Measurements on AgBiSe2 (P-3m1) find a band gap of 0.6 eV (at an unstated temperature).
Q: What does DFT (r2SCAN) give for rhombohedral AgBiSe2?
A: The calculated band gap is 0.49 eV.

Task: estimate the hybrid DFT (HSE06) result for a statistically disordered mixed crystal of Cu2Hg0.5Mn0.5SiS4 [#31].
Answer: calculated band gap 2.06 eV

Task: estimate the DFT (r2SCAN) result for Ca19In8N7 [#225].
Answer: calculated band gap 0.00 eV

Q: What does DFT (r2SCAN) give for Ti3S4 [#176]?
A: The calculated band gap is 0.00 eV.